| Crystal | Symmetry | System | lab value | Method | Volume [Å³ per atom] |
|---|---|---|---|---|---|
| Sr2RuFeO6 | C2/m | -1% uniaxial strain along [100] | - | HSE | 12.0 |
| Ag2 F8 Rh1 Sr1 | I-4m2, #119 | - | - | PET-OMat-S (machine-learned potential) | 14.3 |
| Cd2 Se1 Te5 Zn4 | P3m1, #156 | - | - | HSE12s | 30.0 |
| TaMoIr2Co4 | Amm2 | - | - | GGA-PBEsol | 12.5 |
| CaO4 | P2/m | - | - | rev-vdW-DF2 | 12.7 |
| Ag3 Au4 Pd1 | I4/mmm, #139 | +1.2% biaxial strain in the (001) plane | - | GGA-PBEsol | 16.6 |
| Cr4 Hf1 Ta3 | P4/mmm, #123 | - | - | PET-OMat-S (machine-learned potential) | 15.3 |
| Al4 P3 Sb1 | P-4m2, #115 | - | - | r²SCAN | 22.5 |
| lead zirconate titanate 50/50 (Pb<sub>2</sub>ZrTiO<sub>6</sub>) | P4/mmm, #123 | - | - | AM05+U | 13.3 |
| CaC2 | P-1 | - | volume = 16.32 Å³/atom (diffraction) | WC | 15.6 |
| Ag2 Lu1 O4 | I4<sub>1</sub>/a, #88 | - | - | r²SCAN | 12.2 |
| carborundum (SiC) | P2<sub>1</sub>/m, #11 | at 2.5 GPa | SiC (R3m) at ambient pressure: volume = 10.33 Å³/atom (diffraction) | GGA-PBEsol | 10.3 |
| Ag2 Al1 Ga1 Se4 | I-4, #82 | - | - | GGA-PBEsol | 24.2 |
| β-molybdenum monoboride | Cmcm, #63 | +0.8% uniaxial strain along [010] | unstrained MoB (I41/amd): volume = 10.23 Å³/atom (diffraction) | r²SCAN | 10.3 |
| ZnHgSSe | P3m1 | - | - | r²SCAN | 24.3 |
| N4 Sc1 Ti3 | P6<sub>3</sub>/mmc, #194 | - | - | r²SCAN | 9.9 |
| NbCu3 | Fm-3m | - | - | PET-OMAD-S (machine-learned potential) | 13.0 |
| NiAs-type titanium(II) selenide | - | at 3 GPa | TiSe (P63/mmc) at ambient pressure: volume = 17.06 Å³/atom (diffraction) | r²SCAN | 16.7 |
| RhPdAs | P4/nmm | +0.8% uniaxial strain along [100] | - | PET-OMat-S (machine-learned potential) | 15.9 |
| Ge3 O8 Pb5 | I4mm, #107 | - | - | r²SCAN | 17.8 |
| Au2 Pb1 Sn3 | P4<sub>2</sub>/mcm, #132 | - | - | GGA-PBEsol | 25.5 |
| O4 Pt1 Se1 | Cmcm, #63 | - | - | r2SCAN+rVV10 | 11.7 |
| Cd1 Mg2 Te4 Zn1 | P-4m2, #115 | - | - | HSE | 32.9 |
| C<sub>2</sub>H<sub>6</sub>N<sub>4</sub>Se<sub>2</sub> | P2<sub>1</sub>/c, #14 | - | - | HSE06+D3 | 11.5 |